Calculated properties

Q: What does r2SCAN give for trigonal CHfMoN (space group P3m1) (remark: doubtful)?
A: The formation energy is -0.6 eV atom⁻¹.

Q: What does PBE+U give for trigonal O₉Pb₂SnZr₃ (space group P3̄m1)?
A: The calculated smallest direct gap is 2.247 eV.

Task: estimate the LDA result for InGaTe2 (space group I222) (at 4 GPa).
Answer: atomic volume 25 Å³/atom

Task: estimate the SevenNet-0 (machine-learned potential) result for R8 Si (space group R-3) (-0.5% biaxial strain in the (0001) plane).
Answer: lowest Γ-point phonon frequency excluding acoustic modes (imaginary reported as negative) 108.3 cm-1

Task: estimate the PBE result for CoAg2Al (space group P3m1) (spins ferromagnetic).
Answer: length of lattice vector a 2.851 Å, unit cell dimension c 8.732 Å, ρ 8.151 g cm⁻³ and mean nearest-neighbour distance 2.603 Å

Q: What does MS2 give for hexagonal GaLiNi (space group P6̄2m)?
A: The N(E) within ~0.2 eV of EF is 0.354 states/eV per atom.

Q: What does RPBE give for trigonal Al₂B₃N₆Sc (space group P31m)?
A: The CBM effective mass is 0.82 mₑ.

Q: What does r2SCAN give for orthorhombic Th₃Tl₅ (space group Cmcm)?
A: The d_max from Th to its first coordination shell is 3.609 Å.

Q: What does PBE+D3(BJ) give for CuAu-I ordered As₂GaIn?
A: The lowest Γ-point phonon frequency excluding acoustic modes (imaginary reported as negative) is 54.73 cm-1.

When O3Pb2 (P21/c) is measured, the volume is 15.28 Å³/atom (diffraction).
Task: estimate the PBE result for monoclinic O₃Pb₂ (space group P2₁/c).
Answer: atomic volume 16 Å³/atom

Q: What does MACE-MPA-0 (machine-learned potential) give for rhombohedral CdPbSeTe (space group R3m)?
A: The c44 is 15.56 GPa, the Poisson's ratio (Hill) is 0.326, the aggregate compressional wave velocity VP is 2.785 km/s, the aggregate shear-wave velocity VS is 1.417 km/s and the Debye temperature (elastic) is 153.2 K.

Q: What does PBEsol give for orthorhombic Al₈CoNi₇ (space group Pmmm) ((001) in-plane biaxial strain of +1%)?
A: The net magnetic moment μ is 0.0 μB/atom.

Task: estimate the LDA result for orthorhombic O₈Si₃Zr (space group C222) (remark: doubtful: it includes the strain energy of another functional's geometry).
Answer: formation energy -3.0 eV atom⁻¹

Q: What does MACE-MPA-0 (machine-learned potential) give for orthorhombic MoSe₆Te₂W₃ (space group Pmm2) (remark: doubtful: it includes the strain energy of another functional's geometry)?
A: The formation energy is -0.4 eV atom⁻¹.

Q: What does PET-OMat-S (machine-learned potential) give for CaAl2Si2-type As₂BaCd₂?
A: The atomic volume is 28 Å³/atom.

Q: What does optB88-vdW give for orthorhombic GeNbSiTi (space group Pmmm) (P = 2.5 GPa)?
A: The N(E) within ~0.2 eV of EF is 0.597 states/eV per atom and the mean Fermi velocity ⟨vF⟩ is 4.731 10⁵ m/s.

Task: estimate the HSE06@PBE result for InGa5N6 (space group Cm) (+1% biaxial strain in the (001) plane).
Answer: calculated band-gap energy 2.1 eV

Q: What does GFN1-xTB (tight binding) give for monoclinic HfO₈Ti₃ (space group Pm) ((001) in-plane biaxial strain of +1%) (remark: doubtful: it relaxed to a cell whose proportions differ from the given one's by over 8%)?
A: The CBM effective mass is 2.58 mₑ.

Q: What does MACE-MPA-0 (machine-learned potential) give for TaP (space group I41md)?
A: The lowest Γ-point phonon frequency excluding acoustic modes (imaginary reported as negative) is 102.2 cm-1.

Task: estimate the PBE result for Cr2Ru3Si (space group P63/mmc).
Answer: net magnetic moment μ 0.0 μB/atom

Q: What does PBE+D2 give for rhombohedral MoSTe (space group R3m) (P = 4 GPa) (remark: doubtful: the gap is so narrow that the bands may be inverted)?
A: The CBM effective mass is 0.56 mₑ.

Q: What does PBE give for tetragonal Al₁₀CuPt₄ (space group I4/mmm) (uniaxial strain ∥ [110]: +2.4%)?
A: The atomic volume is 17 Å³/atom.

Task: estimate the r2SCAN+rVV10 result for hexagonal SSeSn (space group P6₃mc).
Answer: N(E) within ~0.2 eV of EF 0.341 states/eV per atom

Task: estimate the rev-vdW-DF2 result for Fe2PCl (space group P4mm) (on the lattice of Mn2PCl).
Answer: net magnetic moment μ 0.0 μB/atom